DFT results

At the DFT (LDA) level, BiPbO2F (P21/m) shows a theoretical largest eigenvalue gap in the neighborhood of the Fermi level of 1.971 eV and a theoretical electronic gap between occupied and empty levels of 1.971 eV. According to DFT (r2SCAN), Se substituting for Ge in stannite Cu2HgGeS4 (I-42m) (1 in 5) has a theoretical largest eigenvalue gap in the neighborhood of the Fermi level of 0.556 eV and a theoretical electronic gap between occupied and empty levels of 0.556 eV. When undoped Cu2HgGeS4 (high-temperature orthorhombic, Pmn21) is measured, the band gap is 1.6 eV. At the r²SCANh level, the neutral As_Sb defect (site 2 of 3) in Ga7AsSb6 (Imm2) (calculated in a cell of 28 atoms) shows a theoretical largest eigenvalue gap in the neighborhood of the Fermi level of 0.602 eV and a theoretical electronic gap between occupied and empty levels of 0.602 eV. According to DFT (r2SCAN), the Sn_In defect (site 3 of 5) in ordered In0.625Ga0.375P (Cm) (substitution level 1/15) has a theoretical largest eigenvalue gap in the neighborhood of the Fermi level of 0.778 eV and a theoretical electronic gap between occupied and empty levels of 0.000 eV. At the SOGGA11-X level, the Zn_Cu defect in 2H delafossite copper aluminum oxide (substitution level 1/8) shows a theoretical largest eigenvalue gap in the neighborhood of the Fermi level of 1.976 eV, a M_tot per cell of 1 μB and a highest spin moment of any atom of 0.216 μB. According to DFT (r2SCAN), the Sb_S defect (site 1 of 2) in ordered ZnS0.5Te0.5 (R3m) (substitution level 1/8) (remark: doubtful: the moment doesn't fit the electron count, so bands are partly filled on this k-mesh) has a theoretical largest eigenvalue gap in the neighborhood of the Fermi level of 0.907 eV and a theoretical electronic gap between occupied and empty levels of 0.000 eV. In the lab, undoped ZnS0.5Te0.5 (alloy) shows a band gap of 2.36 eV. At the HSE12 level, GaAsS3Se (P1) shows a theoretical largest eigenvalue gap in the neighborhood of the Fermi level of 2.822 eV and a theoretical electronic gap between occupied and empty levels of 2.822 eV. According to GW (G0W0@r²SCAN), the neutral Va_Se defect in SnPb7S6Se2 (P2/m) (calculated in a cell of 32 atoms) has a theoretical largest eigenvalue gap in the neighborhood of the Fermi level of 0.404 eV and a theoretical electronic gap between occupied and empty levels of 0.404 eV. According to r²SCAN+D3(BJ)-ATM, the S_N defect (site 2 of 4) in Al3GaIn2N6 (R3) (substitution level 1/24) has a theoretical largest eigenvalue gap in the neighborhood of the Fermi level of 1.874 eV and a theoretical electronic gap between occupied and empty levels of 0.000 eV. According to r²SCAN+D3(BJ)-ATM, the neutral Va_F defect in VHfF6 (Fm-3m) (calculated in a cell of 32 atoms) has a theoretical largest eigenvalue gap in the neighborhood of the Fermi level of 1.481 eV and a theoretical electronic gap between occupied and empty levels of 1.481 eV. At the DFT (r2SCAN) level, the neutral Va_Sb defect (3-fold site) in Mg2Sr2Sb3 (P-1) (calculated in a cell of 28 atoms) shows a theoretical largest eigenvalue gap in the neighborhood of the Fermi level of 0.310 eV and a theoretical electronic gap between occupied and empty levels of 0.310 eV. According to HISS, TiSnS2Se2 (P3m1) has a theoretical largest eigenvalue gap in the neighborhood of the Fermi level of 1.082 eV and a theoretical electronic gap between occupied and empty levels of 1.082 eV. According to rVV10, In substituting for Pt in 1T-PtS2 (P-3m1) (1 in 9) has a theoretical largest eigenvalue gap in the neighborhood of the Fermi level of 0.309 eV and a theoretical electronic gap between occupied and empty levels of 0.000 eV. Experiment gives undoped PtS2 (P-3m1) a band gap of 0.95 eV. At the HISS level, the neutral S_Se defect in In5AgS4Se4 (P-42m) (calculated in a cell of 28 atoms) shows a theoretical largest eigenvalue gap in the neighborhood of the Fermi level of 1.556 eV and a theoretical electronic gap between occupied and empty levels of 1.556 eV. At the hybrid DFT (HSE06) level, Al2Ga6NP7 (R3m) shows a theoretical largest eigenvalue gap in the neighborhood of the Fermi level of 0.485 eV and a theoretical electronic gap between occupied and empty levels of 0.485 eV. At the WC level, cubic perovskite potassium tantalate shows a theoretical largest eigenvalue gap in the neighborhood of the Fermi level of 2.123 eV and a theoretical electronic gap between occupied and empty levels of 2.123 eV. In the lab, KTaO3 (Pm-3m) shows a band gap of 3.5 eV (powder, diffuse reflectance). According to PBE0, the neutral Xe_i defect in ordered InTe0.5Se0.5 (P-3m1) (calculated in a cell of 32 atoms) has a theoretical largest eigenvalue gap in the neighborhood of the Fermi level of 1.105 eV and a theoretical electronic gap between occupied and empty levels of 1.105 eV. According to DFT-PBEsol, the neutral Va_Rh defect in half-Heusler RhThSb (calculated in a cell of 24 atoms) has a theoretical largest eigenvalue gap in the neighborhood of the Fermi level of 0.413 eV and a theoretical electronic gap between occupied and empty levels of 0.000 eV. According to HISS, the Si_Hg defect in cinnabar (mercury sulfide) (P3221) (substitution level 1/12) (remark: doubtful) has a theoretical largest eigenvalue gap in the neighborhood of the Fermi level of 0.959 eV. Experimentally, undoped HgS (α (cinnabar, hexagonal), P3121) has a band gap of 2.0 eV. At the DFT-PBEsol level, the K_Cs defect (10-fold site) in CsPH (P1) (substitution level 1/12) shows a theoretical largest eigenvalue gap in the neighborhood of the Fermi level of 1.887 eV and a theoretical electronic gap between occupied and empty levels of 1.887 eV. According to DFT (r2SCAN), a neutral Ca-on-Zn antisite in CaZn2P2 (P-3m1) (30-atom cell) has a theoretical largest eigenvalue gap in the neighborhood of the Fermi level of 1.216 eV and a theoretical electronic gap between occupied and empty levels of 1.216 eV. According to hybrid DFT (HSE06), the neutral Va_O defect in SnGeSiO6 (P312) (calculated in a cell of 27 atoms) has a theoretical largest eigenvalue gap in the neighborhood of the Fermi level of 2.610 eV and a theoretical electronic gap between occupied and empty levels of 2.610 eV. At the hybrid DFT (HSE06) level, the H_O defect in ZrCaTeO6 (P312) (substitution level 1/18) shows a theoretical largest eigenvalue gap in the neighborhood of the Fermi level of 2.466 eV, a theoretical electronic gap between occupied and empty levels of 0.964 eV, a M_tot per cell of 1 μB and a highest spin moment of any atom of 0.145 μB. At the DFT (r2SCAN) level, N substituting for S (10-fold site) in Sr2Sb2O2S3 (C2/m) (1 in 9) shows a theoretical largest eigenvalue gap in the neighborhood of the Fermi level of 0.990 eV and a theoretical electronic gap between occupied and empty levels of 0.000 eV. Experiment gives undoped Sr2Sb2O2S3 (P21/c) a band gap of 2.44 eV (powder, diffuse reflectance).